{"formula": "TiHf4GeSi2O16", "sg": "P-4m2", "xc": "PET-OMat-S (machine-learned potential)", "average volume per atom [Å3/atom]": 11.5}
{"formula": "Sn2LaKO6", "sg": "P4/mmm", "case": "+1.5% strain applied along the [001] axis", "xc": "DFT (PBEsol)", "mean strain normal to the load axis [%]": -0.371}
{"formula": "Sr2RuSnO6", "sg": "I4/m", "case": "+1.5% uniaxial strain along [110], other dimensions held", "xc": "MACE-MPA-0 (machine-learned potential)", "remark": "not the ground state", "ΔE vs. the undeformed cell [meV/atom]": 1.983, "σ_uniaxial (tensile > 0) [GPa]": 3.129}
{"formula": "Ru", "sg": "Fm-3m", "xc": "PET-OMAD-S (machine-learned potential)", "Voigt–Reuss–Hill shear modulus [GPa]": 204.7, "E_VRH [GPa]": 508.0, "structural energy difference ΔE relative to the hcp phase [meV/atom]": 117.8, "Poisson's ratio from the Hill-averaged bulk and shear moduli": 0.241, "longitudinal sound speed in the polycrystalline material [km s⁻¹]": 6.913, "isotropic aggregate V_S [km s⁻¹]": 4.038, "lab value": "Ru (P63/mmc): shear modulus 172.6 GPa, transverse speed of sound 3.93 km/s (single crystal, 295 K); Ru (hcp, P63/mmc): Young's modulus 413.8 GPa, Poisson's ratio 0.251, longitudinal speed of sound 6530 m/s, or 6.53 km/s (293 K)"}
{"formula": "WHfN2", "sg": "P-6", "case": "-2.25% (0001) biaxial strain", "xc": "DFT (r2SCAN)", "DOS within ~0.4 eV of E_F [states/eV per atom]": 0.136}
{"formula": "Al6PAs3Sb2", "sg": "Pmm2", "xc": "DFT (PBE)", "remark": "doubtful: it includes the strain energy of another functional's geometry", "ΔH_f [eV per atom]": -0.36}
{"formula": "rhombohedral Bi", "case": "-1% (0001) biaxial strain", "xc": "DFT (r2SCAN)", "a-axis length [Å]": 4.489, "unit-cell parameter c [Å]": 12.57, "density ρ [g cm⁻³]": 9.494, "mean nearest-neighbour (NN) spacing [Å]": 3.060, "minimum first-shell distance around Bi [Å]": 3.060, "longest Bi–neighbour distance in the first coordination sphere [Å]": 3.644, "lab value": "unstrained Bi (R-3m): density 9750 kg/m³, or 9.75 g/cm³ (at STP); unstrained Bi (trigonal, R-3m): a = 4.55, c = 11.86 Å"}
{"formula": "Zr3HfCN3", "sg": "Amm2", "xc": "PET-OMat-S (machine-learned potential)", "Voigt–Reuss–Hill shear modulus [GPa]": 145.2, "E_VRH [GPa]": 361.4}
{"formula": "MoTa", "sg": "Cmmm", "xc": "DFT (PBE)", "density ρ [g cm⁻³]": 13.61, "mean nearest-neighbour (NN) spacing [Å]": 2.762, "a-axis length [Å]": 3.232, "cell parameter along the b axis [Å]": 4.666, "unit-cell parameter c [Å]": 4.479, "average Ta-site bond length (8 nearest neighbors) [Å]": 2.800}
{"formula": "Ni4VSi10", "sg": "R-3m", "xc": "SevenNet-0 (machine-learned potential)", "C44 [GPa]": 24.50}
{"formula": "RbCs", "sg": "P4/mmm", "case": "+2% (100) biaxial strain", "xc": "PW91", "average volume per atom [Å3/atom]": 105.5}
{"formula": "Mg2ZnO3", "sg": "P-3m1", "case": "+1.5% biaxial strain in the (0001) plane", "xc": "DFT (PBEsol)", "average volume per atom [Å3/atom]": 9.7}
{"formula": "Ge4SSe7", "sg": "Pm", "xc": "TPSS", "remark": "doubtful: it includes the strain energy of another functional's geometry", "ΔH_f [eV per atom]": -0.16}
{"formula": "ReTe2", "sg": "Pa-3", "xc": "rev-vdW-DF2", "frequency of the lowest Γ-point optical mode (negative values denote imaginary frequencies) [1/cm]": 35.71}
{"formula": "Pb3Ca", "sg": "Pm-3m", "xc": "DFT (PBEsol)", "a-axis length [Å]": 4.858, "density ρ [g cm⁻³]": 9.585, "mean nearest-neighbour (NN) spacing [Å]": 3.435, "lab value": "a = 4.901 Å (Cu3Au type, at 75.2 at.% Pb)"}
{"formula": "WNbTe4", "case": "2D sheet, biaxial strain ε_∥ = +2%", "xc": "DFT (PBE)", "work function Φ [eV]": 4.95}
{"formula": "Hf2SnN4", "sg": "Imma", "xc": "PET-MAD-S 1.6 (machine-learned potential)", "ΔH_f [eV per atom]": -1.20}
{"formula": "Pd4GeSn", "sg": "P-6m2", "case": "under 7.5 GPa", "xc": "DFT (PBEsol)", "average volume per atom [Å3/atom]": 15.0}
{"formula": "GeSi11", "sg": "Cm", "case": "-1.6% (001) biaxial strain", "xc": "GFN1-xTB (tight binding)", "ΔE vs. the undeformed cell [meV/atom]": 5.230, "direction-averaged in-plane stress σ_ip (positive for tension) [GPa]": -2.423}
{"formula": "CuRuTi2", "sg": "P21/m", "xc": "rev-vdW-DF2", "remark": "doubtful: it includes the strain energy of another functional's geometry", "ΔH_f [eV per atom]": -0.19}
{"formula": "OsSb2", "sg": "Pnnm", "xc": "DFT-LDA", "remark": "doubtful: the gap is so narrow that the bands may be inverted", "effective mass of electrons [mₑ]": 0.66}
{"formula": "Al2NiCo", "sg": "P4/mmm", "case": "under 4 GPa", "xc": "MACE-MPA-0 (machine-learned potential)", "remark": "without LO-TO splitting", "ω_max(Γ) [1/cm]": 389}
{"formula": "ScInSTe2", "case": "2D sheet, biaxial strain ε_∥ = -2%", "xc": "DFT (PBEsol)", "remark": "doubtful: the gap is so narrow that the bands may be crossed or inverted", "calculated band-gap energy [eV]": 0.07}
{"formula": "Hg2GeSe4", "sg": "I-4", "xc": "HSE06@PBE", "calculated band-gap energy [eV]": 1.17, "lab value": "band gap 1.17 eV (powder, UV-vis diffuse reflectance)"}